LAK predicts that La$_2$GaCoO$_6$ (space group R$\bar{3}$, rhombohedral) (remark: doubtful: it includes the strain energy of another functional's geometry) has an E$_f$ of -2.86 eV per atom.
DD-r²SCANH predicts that La$_2$S$_3$ (space group R$\bar{3}$c, rhombohedral) has a calculated electronic band gap of 4.07 eV. Measurements on La2S3 (phase not stated) find a band gap of 2.8 eV.
PBEsol gives Zn$_5$Cu$_3$ (space group P4/mmm, tetragonal) (remark: without LO-TO splitting) a top zone-centre optical mode of 213 cm-1.
r2SCAN gives InTi2C (space group R3m) a cell volume per atom of 15.0 Å³ per atom.
r²SCAN+D4 predicts that GaAl2As2Sb (space group Imm2) (remark: doubtful) has a m$_h$* (harmonic average over directions) of 0.214 m_0.
r2SCAN gives In$_4$NAs$_3$ (space group Pmm2, orthorhombic) an electronic DOS in a window of about ±0.2 eV centered on the Fermi energy of 0.031 states/eV per atom.
rev-vdW-DF2 gives α-O (space group C2/m) (at 6 GPa) a cell volume per atom of 12.2 Å³ per atom.
LDA predicts that Sr$_2$CuO$_2$Cl (space group R$\bar{3}$m, rhombohedral) (remark: without LO-TO splitting) has a top zone-centre optical mode of 678 cm-1.
PBEsol predicts that LN-type ZnTiO$_3$ (under uniaxial strain of -1.6% in the [1$\bar{1}$00] direction) has an energy difference ΔE with respect to the unstrained lattice of 1.871 meV per atom and an axial stress under uniaxial loading (tensile positive) of -3.700 GPa.
PBEsol gives AuAg$_2$Zn (space group P4/mmm, tetragonal) (keeping the AuCu$_2$Zn lattice) an electron-phonon resistivity at 300 K of 3.3 micro-ohm cm.
PET-OMAD-S (machine-learned potential) predicts that Ba3GaO (space group Pm-3m) has a polycrystalline longitudinal elastic wave velocity v$_l$ of 3.347 km s⁻¹, a transverse sound velocity v$_t$ of the polycrystalline aggregate of 1.866 km s⁻¹ and an elastic-constant Debye temperature T$_D$ of 196.7 K.
PET-MAD-S 1.6 (machine-learned potential) gives Hf$_3$NbRh$_2$ (space group P4/mmm, tetragonal) a lowest optical phonon frequency at Γ (imaginary shown as negative) of 62.93 cm-1.
PET-MAD-S 1.6 (machine-learned potential) predicts that ZrTiCo$_2$Cu$_2$In$_2$ (space group P$\bar{4}$m2, tetragonal) ((110)-plane biaxial strain: -0.8%) has a lowest optical phonon frequency at Γ (imaginary shown as negative) of 48.05 cm-1.
MACE-MPA-0 (machine-learned potential) predicts that Zr$_2$CN$_4$ (space group P$\bar{3}$m1, trigonal) has a c$_{44}$ of 30.85 GPa, a Poisson's ratio (Hill) of 0.359, a polycrystalline longitudinal elastic wave velocity v$_l$ of 6.209 km s⁻¹, a transverse sound velocity v$_t$ of the polycrystalline aggregate of 2.908 km s⁻¹ and an elastic-constant Debye temperature T$_D$ of 416.5 K.
optB86b-vdW gives Th$_3$P$_4$ (space group R$\bar{3}$m, rhombohedral) (remark: doubtful: it relaxed to a cell whose proportions differ from the given one's by over 8%) a calculated electronic band gap of 0.17 eV. In experiments on Th3P4 (I-43d), the band gap is 0.44 eV (experimental value quoted from Schoenes et al.).
LDA predicts that Sc$_3$Al$_2$N$_5$ (space group I4/mmm, tetragonal) (remark: doubtful: the gap is so narrow that the bands may be crossed or inverted) has a calculated E$_g$ (direct) of 0.117 eV.
AM05 gives Mn$_3$HgSe$_2$Te$_2$ (space group P3m1, trigonal) (remark: not the ground state) an electronic DOS in a window of about ±0.2 eV centered on the Fermi energy of 0.337 states/eV per atom, a spin polarisation in the vicinity of the Fermi level of -74.13 % and a largest single-site spin moment (m$_{max}$) of 4.328 μB.
PET-OMat-S (machine-learned potential) gives Sr2Fe3O5 (space group Cmmm) (on the lattice of Sr2Cu3O5) a lowest optical phonon frequency at Γ (imaginary shown as negative) of -48.03 cm-1.
r2SCAN predicts that YPdZnGe$_2$ (space group I$\bar{4}$m2, tetragonal) (remark: without LO-TO splitting) has a top zone-centre optical mode of 273 cm-1.
PBEsol gives MgZnTh2N4 (space group Pmm2) a cell volume per atom of 15.4 Å³ per atom.
HSEsol gives wurtzite CdTe (space group P63mc) (at 2 GPa) a cell volume per atom of 32.6 Å³ per atom. When CdTe (F-43m) at ambient pressure is measured, the volume is 34.01 Å³/atom (diffraction).
r2SCAN gives SrPtSb (space group P6$_3$/mmc, hexagonal) a cell volume per atom of 27.2 Å³ per atom.
AM05 predicts that Ti4PdAg3 (space group P4/mmm) (on the lattice of Sc4PdAg3) has a net magnetic moment μ of 0.51 Bohr magnetons per atom.
HSE06 predicts that RbCd4P2As (space group R-3m) (+0.5% biaxial strain in the (0001) plane) has a calculated E$_g$ (direct) of 0.532 eV.